First-principles data

| Formula | Symmetry | Case | Method | Remark | Result | measured |
|---|---|---|---|---|---|---|
| MoV2O5 | C2/c, No. 15 | - | r2SCAN+U | - | enthalpy of formation -2.3 eV/atom | - |
| CoO | Fm-3m | - | r2SCAN+U | - | enthalpy of formation -1.2 eV/atom | CoO (cubic, Fm-3m): formation enthalpy -237.9 kJ/mol (298.15 K) |
| brownmillerite Co2Sr2O5 | Pnma, No. 62 | - | r2SCAN+U | - | net spin moment 0.0 μB per atom | - |
| L10 AlMn | - | - | DFT (r2SCAN) | - | density 4.90 g/cm³; formation energy with respect to competing phases -66 meV per atom; crystal binding energy relative to isolated atoms 3.74 eV/atom; density of states at the Fermi energy 0.36 per eV per atom | AlMn (τ (L1_0), P4/mmm): density 5.2 g/cm³ |
| SbAsSe4 | P21, No. 4 | - | r2SCAN+rVV10 | - | calculated smallest direct gap 1.16 eV | - |
| Hg3Cd4Te6I2 | Cm | - | G0W0 with spin-orbit coupling | - | calculated band gap E_g 1.4 eV | - |
| SmPtGeBr7 | P-1 | - | r2SCAN+rVV10 | - | V/N 31 Å^3/atom | - |
| SnFr4Te4 | P-43n, No. 218 | - | r2SCAN+rVV10 | - | density 5.34 g/cm³; formation energy with respect to competing phases 6 meV per atom | - |
| HfAsSe | Immm | - | r2SCAN+D4 | - | V/N 20 Å^3/atom | - |
| Ta2TiO7 | P21/c, No. 14 | - | r2SCAN+rVV10 | - | density 7.57 g/cm³; formation energy with respect to competing phases 29 meV per atom; crystal binding energy relative to isolated atoms 7.33 eV/atom | - |
| Sc3AsO6 | P21/c, No. 14 | - | r2SCAN+rVV10 | - | enthalpy of formation -3.2 eV/atom | - |
| Sc2ZnCdBa3As2O5 | I-4m2, No. 119 | - | DFT (r2SCAN) | - | shear modulus of elasticity 47 GPa; modulus of elasticity 119 GPa | - |
| 3C-SiC | - | - | diffusion Monte Carlo on cohesion (with LDA's fixed nodes, against r2SCAN) | - | cohesive energy correction ΔE_coh from diffusion quantum Monte Carlo 0.05 eV/atom | - |
| CaMnN2 | P21/c | - | DFT (PBEsol) | the magnetic order is undecided | maximum local moment m_max 0.35 Bohr magnetons; magnetization 0.00 T; Fermi-level spin polarization magnitude 0.00 %; magnetic energy difference ΔE = E_other − E_FM (lowest-energy other order) 0.0 meV per magnetic atom | - |
| (11-20) Pt3OsSc3PaSb4 surface | R3m, No. 160 | - | DFT (r2SCAN) | - | surface energy 1.5 J/m^2 | - |
| Al3Fe3Mn2 | Immm, No. 71 | - | PBEsol+DMFT at 600 K with a fixed double counting | - | magnetic-ion share of the DMFT DOS at the gap edge where that share is smaller (0 if gapless or if a wide band sets the gap) 0.00 %; average long-lived magnetic moment of the Mn atoms from DMFT 2.80 Bohr magnetons | - |
| Ag6VBa | P4/nmm, No. 129 | - | DFT (r2SCAN) | - | maximum local moment m_max 1.83 Bohr magnetons; magnetization 0.00 T; Fermi-level spin polarization magnitude 0.00 % | - |
| Sn2SrSb2As4 | P3m1, No. 156 | - | DFT (r2SCAN) | - | enthalpy of formation -0.3 eV/atom | - |
| Mn2LaNaO6 | Pmma, No. 51 | - | r2SCAN+U | - | net spin moment 0.0 μB per atom | - |
| W3Se5S5 | P21, No. 4 | - | r2SCAN+rVV10 | - | density 6.22 g/cm³; formation energy with respect to competing phases 23 meV per atom; crystal binding energy relative to isolated atoms 4.74 eV/atom | - |
| MnNiLa2O6 | P321, No. 150 | - | r2SCAN+U | - | V/N 12 Å^3/atom | - |
| Bi2S5 | C2 | - | r2SCAN+rVV10 | - | density 5.12 g/cm³; formation energy with respect to competing phases 36 meV per atom; crystal binding energy relative to isolated atoms 3.21 eV/atom | - |
| Hf3TmO3N3 | I213, No. 199 | - | DFT (r2SCAN) | - | density 10.13 g/cm³; formation energy with respect to competing phases 49 meV per atom | - |
| GeSe3 | P21/c, No. 14 | - | r2SCAN+rVV10 | - | enthalpy of formation -0.2 eV/atom | - |
| Sc3Ag6LaKSbO12 | P312, No. 149 | - | DFT (r2SCAN) | - | V/N 15 Å^3/atom | - |
| Pt3InAs5 | R3m | - | r2SCAN+rVV10 | - | net spin moment 0.0 μB per atom | - |
| ScS2 | Pnma, No. 62 | - | r2SCAN+rVV10 | - | density 2.80 g/cm³; formation energy with respect to competing phases 163 meV per atom; crystal binding energy relative to isolated atoms 5.14 eV/atom | - |
| Ge2SeS | Pmn21 | - | rev-vdW-DF2 | - | density 4.86 g/cm³ | - |
| SnSe2 | Pa-3, No. 205 | spin polarisation off | r2SCAN+rVV10 | - | V/N 29 Å^3/atom | SnSe2 (P-3m1): volume 25.73 Å³/atom (diffraction) |
| Cu2O3 | R-3c, No. 167 | - | DFT (r2SCAN) | - | density 6.21 g/cm³; crystal binding energy relative to isolated atoms 3.82 eV/atom | - |
| MoInO6 | P21/m, No. 11 | - | r2SCAN+rVV10 | the magnetic order is undecided | net spin moment 0.0 μB per atom | - |
| NbCo2 | I4/mmm | - | r2SCAN+rVV10 | - | density 8.75 g/cm³; formation energy with respect to competing phases 47 meV per atom; crystal binding energy relative to isolated atoms 5.62 eV/atom; density of states at the Fermi energy 0.57 per eV per atom | - |